Computed values

Formula, Symmetry, System, Theory, Remark, Result, observed
Sr₂SeH₂, I4/mmm, applied [110]–[001] shear of +2.25%, DFT (LDA), -, "wavenumber of the lowest-lying optical phonon at the Brillouin zone centre (negative if imaginary) 102.9 cm⁻¹; relative permittivity ε_r (electronic contribution, averaged over directions) 5.350; long-wavelength refractive index n_∞ averaged over polarisation directions 2.313", -
KBiTi₂O₆, P4mm, -, DFT-PBEsol, -, calculated lowest direct bandgap 2.323 eV, "K0.5Bi0.5TiO3 (alloy, P4mm): optical gap = 3.01 eV (ceramic, direct, (αhν)^2 plot, UV-visible Tauc plot)"
ScRhZn3Cd, R3m, -, HSE12, -, calculated energy gap 0.42 eV, -
Ta3MoSi2C2, P3m1, -, MACE-MPA-0 (machine-learned potential), -, average volume per atom 13.4 Å³ per atom, -
NbPd₂, Immm, "(100) biaxial strain, ε = -3%", PET-OMat-S (machine-learned potential), without LO-TO splitting, highest Γ-point phonon frequency 213 cm⁻¹, -
WCu₂Ni, P4/mmm, using the WRu₂Ni cell parameters, DFT-r2SCAN, -, average distance from each atom to its closest neighbor 2.640 Å; average of the 12 shortest interatomic distances from the Cu site 2.660 Å, -
Ta₅Cr, C2/m, uniaxial [001] strain of +2%, HSEsol, -, density of electronic states g(E) within roughly 0.2 eV on either side of the Fermi level 0.827 states/eV per atom; strain energy 3.811 meV atom⁻¹; uniaxial stress σ (positive in tension) 3.701 GPa, -
WNi4, I4/m, -, r2SCAN+rVV10, -, density of electronic states g(E) within roughly 0.2 eV on either side of the Fermi level 0.865 states/eV per atom, -
In₂Ga₅AlAs₈, P3m1, -, DFT-PBEsol, -, Voigt–Reuss–Hill shear modulus 34.99 GPa; VRH Young's modulus 88.79 GPa; elastic modulus C11 114.1 GPa; elastic modulus C12 43.69 GPa; elastic modulus C13 30.93 GPa; elastic modulus C33 137.5 GPa, -
Sc₂Zr₂Cd, I4/mmm, -, DFT-r2SCAN, -, c-axis resistivity–mean free path product 41.70 10⁻¹⁶ Ω m², -
Ba₂Ca₂Au₄AsP₃, Cm, -, vdW-DF-C09, doubtful: it includes the strain energy of another functional's geometry, enthalpy of formation -0.93 eV per atom, -
Ga3AlN2As2, Cmm2, -, DFT-PBEsol, -, average volume per atom 16.2 Å³ per atom, -
WCo₂Ni, P4/mmm, -, DFT-PBEsol, "doubtful: the average over energy may be far from the value at the Fermi level itself, and can even change the other way", density of electronic states g(E) within roughly 0.2 eV on either side of the Fermi level 0.525 states/eV per atom, -
TaNbFe, Imma, -, DFT-PBEsol, -, "density of electronic states g(E) within roughly 0.2 eV on either side of the Fermi level 1.117 states/eV per atom; Voigt–Reuss–Hill shear modulus 68.00 GPa; VRH Young's modulus 185.2 GPa; ν_H 0.362; polycrystalline longitudinal elastic wave velocity v_l 5.122 km/s; speed of sound (shear waves, polycrystal) 2.382 km/s", -
CsZnP, P6₃/mmc, -, WC, -, reciprocal of the direction-averaged inverse hole effective mass 0.186 m_e, -
AlNbO₄, Pnc2, -, HISS, -, calculated energy gap 5.63 eV, -
Ti₂Pt₂GeSn, R3m, -, DFT-PBEsol, -, calculated lowest direct bandgap 1.132 eV, -
BaHfS3, R-3c, -, DFT-PBEsol, -, enthalpy of formation -1.91 eV per atom, -
cubic CaF₂, -, uniaxial [110] strain of +1%, DFT-r2SCAN, without LO-TO splitting, highest Γ-point phonon frequency 329 cm⁻¹, "unstrained CaF2 (fluorite, Fm-3m): highest zone-centre phonon = 320 cm⁻¹ (Raman spectroscopy)"
BaYCuSe₃, Cmcm, -, PET-OMat-S (machine-learned potential), -, average volume per atom 26.3 Å³ per atom, -
Sn4TiS4Se6, P3m1, at 1 GPa, r2SCAN+D3(BJ), -, unit-cell parameter a 3.699 Å; c lattice constant 29.66 Å; mass density 5.315 g/cm^3; average distance from each atom to its closest neighbor 2.603 Å; min. Sn–1NN distance 2.580 Å; longest Sn–neighbour distance in the first coordination sphere 2.674 Å, -
Sn₂TaSe₄Te₂, P3m1, -, r2SCAN+D3(BJ), -, wavenumber of the lowest-lying optical phonon at the Brillouin zone centre (negative if imaginary) 15.85 cm⁻¹, -
Zr₂ZnGe, P4/mmm, -, optPBE-vdW, -, enthalpy of formation -0.37 eV per atom, -
Sb₂S₂Se, R3̄m, "(0001) biaxial strain, ε = -2.25%", HSE06+D3, -, wavenumber of the lowest-lying optical phonon at the Brillouin zone centre (negative if imaginary) 57.58 cm⁻¹, -
YZn₃, Pm3̄m, -, TM, -, average volume per atom 18.6 Å³ per atom, YZn3 (Pnma): volume = 18.62 Å³/atom (diffraction)
Cu₂SnBr₆, R3̄, -, PET-MAD-S 1.6+D3(BJ) (machine-learned potential), -, Voigt–Reuss–Hill shear modulus 9.24 GPa; VRH Young's modulus 23.42 GPa; elastic modulus C11 45.57 GPa; elastic modulus C12 18.85 GPa; elastic modulus C13 3.88 GPa; elastic modulus C33 22.28 GPa, -
B3N2P, Imm2, +2.4% biaxial strain in the (100) plane, evGW0@r2SCAN, -, calculated lowest direct bandgap 1.587 eV, -
ZrSeS, Cm, -, SevenNet-0+D3(BJ) (machine-learned potential), -, maximum zone-centre vibrational frequency of the computational cell 312.4 cm⁻¹; ZrS₂–ZrSe₂ mixing energy (P63mc endmembers as reference) 7.735 meV atom⁻¹, -
CaZn₃SSe₃, P3m1, -, DFT-HSE06, -, calculated energy gap 2.47 eV, -
ordered W₀.₇₅Mo₀.₂₅Ta₂, Immm, at a pressure of 4 GPa, DFT-PBEsol, -, wavenumber of the lowest-lying optical phonon at the Brillouin zone centre (negative if imaginary) 105.9 cm⁻¹, -
Mn₂FeGe, P4/mmm, -, DFT-PBEsol, without LO-TO splitting, highest Γ-point phonon frequency 322 cm⁻¹, -
Ti4Ru3Ag, Pmmm, -, WC, doubtful: it includes the strain energy of another functional's geometry, enthalpy of formation -0.48 eV per atom, -